DFT results

r²SCAN's bands fitted to HSE06's (with spin-orbit coupling) run on sulvanite-type Cu3VTe4 in P-43m, temperature: 900, bands: hse06, carriers: electrons, doping: 19 finished: E_g of the adopted band structure in HSE06 with spin-orbit interaction = 1.05 eV
r²SCAN with independent particles and HSE06's gap run on BN in F-43m finished: ν_d = 95.0, polarization anisotropy of the absorption onset = 0.00 eV, ε_∞ (IPA) = 4.18, photovoltaic efficiency limit for an absorber thickness of 500 nm = 0.0 %, α(589 nm) = 0.00 per μm [experiment: electronic permittivity = 4.5]
r²SCAN run on RbTlEr4Ta2W4O24 in P-1 (remark: 4f levels left out) finished: calculated band gap = 4.52 eV
r²SCAN run on InRhO3 in R-3 finished: total magnetic moment per atom = 0.00 Bohr magnetons per atom
r²SCAN run on Pb2NiTeO6 in C2/m, (101) surface finished: surface energy = 0.78 J/m²
GGA-PBEsol run on Pa3Ge in Pm-3m finished: compression modulus = 120 GPa
linear response in r²SCAN run on Ba5O4 in Immm, spin-orbit: if heavy finished: electron-phonon coupling strength = 0.40
r²SCAN+U run on Mg2FeSbO6 in R3 finished: atomic volume = 10.6 Å³ per atom
r²SCAN run on VB3 in R-3m, (20-25) surface finished: surface energy = 2.89 J/m²
r²SCAN run on Sn2Ge in P4_2/ncm finished: shear modulus = 28 GPa, Young's modulus of elasticity = 71 GPa
r²SCAN run on Cs6Rb3AuO in Ama2 finished: largest atom-resolved magnetic moment = 0.04 μ_B, magnetization = 0.01 T, absolute value of the spin polarization at E_F = 1 %
r²SCAN run on Fe2BiO in I4_1/amd finished: compression modulus = 85 GPa
r²SCAN+U run on MgCr2O4 in Fd-3m, temperature: 600 (remark: without scattering by spins) finished: lattice thermal conductivity along the most conductive direction at 600 K (BTE, r2SCAN+U) = 24.06 W/(m K), directionally averaged isotopically pure lattice thermal conductivity κ_lat at 600 K from the Boltzmann transport equation with r²SCAN+U = 24.37 W/(m K), κ_ph,a (600 K, r2SCAN+U BTE) = 24.06 W/(m K), lattice thermal conductivity along the b axis at 600 K (BTE, r2SCAN+U) = 24.06 W/(m K), lattice thermal conductivity along the c axis at 600 K (BTE, r2SCAN+U) = 24.06 W/(m K)
GGA-PBEsol run on BaPt5Si(100) surface in P4/mmm finished: electron work function = 3.45 eV
r²SCAN run on NaHg5 in P6/mmm finished: compression modulus = 26 GPa
r²SCAN+rVV10 run on Sc2HfS5 in C2/m, (100) surface finished: ionization potential (IP) = 6.40 eV
Meep, on r²SCAN with the gap of HSE06 run on ordered Hf1.5Ti0.5ON2 in Ibca finished: flat-lens zone efficiency at λ = 532 nm = 80 %
r²SCANh run on Ta2V4O9 in P3c1 finished: largest atom-resolved magnetic moment = 2.10 μ_B, magnetization = 0.00 T, energy of the lowest non-ferromagnetic order relative to the ferromagnetic state = -173 meV per magnetic atom
r²SCAN, from the Fermi surface run on Hf2CN in P4/mmm finished: average unscreened plasma frequency = 6.56 eV
GGA-PBEsol run on Y5GeS4(001) surface in I4/m finished: electron work function = 2.81 eV
r²SCAN run on HfTe2O6(21-1) surface in C2/m (remark: perhaps lowered by a distortion) finished: surface energy = 0.19 J/m²
r²SCAN run on SrCaVMoO6 in P2_1 finished: shear modulus = 93 GPa, Young's modulus of elasticity = 237 GPa
r²SCAN run on LiHf3N4 in I4/mmm finished: plasma energy (minimum over polarisation directions) = 4.13 eV, E_p,mid/E_p,max of the three principal plasma energies = 1, planar-surface α_s = 49 %, luminous transmittance in daylight (10 nm film) = 89 %, plasmonic FOM (−Re ε/Im ε) at 633 nm = 0.00, 633 nm reflectivity = 20 %
r²SCAN run on B1 MgSe finished: ΔE_f = -1.46 eV atom⁻¹ [experiment: formation enthalpy = -272 kJ/mol, or -1.41 eV/atom (NaCl type (B1), 298 K)]
AMSET (r²SCAN's bands fitted to HSE06's, with spin-orbit coupling) run on PbS3 in P2_1/m finished: Fröhlich scattering fraction for holes in the impurity-free crystal at 300 K = 98 %, thermoelectric power factor (PF) anisotropy ratio, best/worst axis, with hole doping optimized for the best axis (AMSET, T = 300 K) = 8.5, (S²σ)_max for hole doping along the highest-PF axis (AMSET, T = 300 K) = 15.1 μW/(cm K²), electrical conductivity σ computed with AMSET for 10¹⁹ cm⁻³ hole doping at 300 K = 298 S/cm, hole drift mobility μ computed using AMSET at a carrier density of 10¹⁹ cm⁻³ and 300 K = 186 cm²/(V s)
G0W0@r²SCAN (with r²SCAN's spin-orbit coupling added) run on wurtzite ZnS in P63mc finished: calculated min. direct gap (G0W0, incl. SOC) = 3.75 eV, calculated E_g,dir − E_g (G0W0+SOC) = 0.00 eV
r²SCAN run on Hf2Ta2O9 in Amm2 finished: calculated band gap = 3.25 eV
r²SCAN+rVV10 run on AlTe in R-3m finished: total magnetic moment per atom = 0.00 Bohr magnetons per atom
GGA-PBEsol run on Mo2Si3 in I4/mmm finished: atomic volume = 13.5 Å³ per atom
r²SCAN run on ordered CuIn1.5Al0.5 in P4/nmm finished: total magnetic moment per atom = 0.00 Bohr magnetons per atom
r²SCAN+U run on PbCoSiO4 in P2_1 finished: shear modulus = 27 GPa, Young's modulus of elasticity = 69 GPa
r²SCAN+rVV10 run on SnGe2Te3 in Cm finished: total magnetic moment per atom = 0.00 Bohr magnetons per atom